{"formula": "AlNbBi2Cl2", "sg": "P2/m", "xc": "LDA", "density of states within about 0.2 eV of the Fermi level [states/eV per atom]": 0.639}
{"formula": "RhNiAl2", "sg": "P4/mmm", "xc": "AM05", "density of states within about 0.2 eV of the Fermi level [states/eV per atom]": 0.419, "mean Fermi velocity [10⁵ m/s]": 4.781}
{"formula": "PdCo2MnNi4", "sg": "P-4m2", "xc": "r²SCAN", "density of states within about 0.2 eV of the Fermi level [states/eV per atom]": 0.807, "spin polarisation near the Fermi level [%]": -64.96, "largest spin moment on one atom [μB]": 3.517}
{"formula": "Ge13C3", "sg": "Cm", "xc": "GFN1-xTB (tight binding)", "remark": "doubtful: it relaxed to a cell whose proportions differ from the given one's by over 8%", "lowest optical phonon at the zone centre (negative if imaginary) [cm⁻¹]": 47.22}
{"formula": "Sn2GeSi2", "sg": "Imm2", "xc": "LDA", "volume [Å³/atom]": 26}
{"formula": "YAlN2", "sg": "P3m1", "xc": "PBE0@PBE", "computed band gap [eV]": 3.5}
{"formula": "CaZnO2", "sg": "P-4m2", "case": "(001)-plane biaxial strain: +0.75%", "xc": "rigid-ion Morse (force field)", "remark": "doubtful: it relaxed to a cell whose proportions differ from the given one's by over 8%", "energy relative to the unstrained cell [meV/atom]": 1.309, "mean in-plane stress, positive in tension [GPa]": 2.272}
{"formula": "Ba3WS6", "sg": "Fm-3m", "case": "under an applied pressure of 3 GPa", "xc": "B3LYP", "computed smallest direct gap [eV]": 1.167}
{"formula": "tantalum arsenide", "sg": "P6_3/mmc", "xc": "PBE", "volume [Å³/atom]": 18}
{"formula": "CdMg2ZnTe4", "sg": "Cm", "xc": "WC", "computed smallest direct gap [eV]": 1.314}
{"formula": "ZrTiGe2Si2", "sg": "P2", "case": "(001)-plane biaxial strain: -1%", "xc": "MACE-MPA-0 (machine-learned potential)", "volume [Å³/atom]": 16}
{"formula": "Al2B3N4Sb", "sg": "Cm", "xc": "LDA", "density of states within about 0.2 eV of the Fermi level [states/eV per atom]": 0.140}
{"formula": "orthorhombic dicalcium silicide", "sg": "Pnma", "case": "-3% strain applied along the [010] axis", "xc": "SevenNet-0+D3(BJ) (machine-learned potential)", "lowest optical phonon at the zone centre (negative if imaginary) [cm⁻¹]": 83.32}
{"formula": "silicon carbide", "sg": "R-3m", "case": "uniaxial strain ∥ [11-20]: +1.6%, transverse dimensions constant", "measured": "unstrained SiC (3-layer polytype, F-43m): highest zone-centre phonon = 795 cm⁻¹ (Raman)", "xc": "MEAM (force field)", "remark": "without LO-TO splitting", "highest zone-center phonon [cm-1]": 1494}
{"formula": "AuCo2BiO4", "sg": "C2/m", "case": "(001)-plane biaxial strain: -2%", "xc": "PBEsol", "longest distance from Bi to its first shell of neighbours [Å]": 2.301, "strain normal to the (001) plane [%]": 1.664}
{"formula": "YSc2N3", "sg": "C2/m", "xc": "PET-OMat-S (machine-learned potential)", "shear modulus (Hill average) [GPa]": 133.8, "Young's modulus (Hill average) [GPa]": 319.7, "highest zone-centre vibration of the computed cell [cm⁻¹]": 596.3, "energy relative to the Immm order [meV/atom]": -4.370}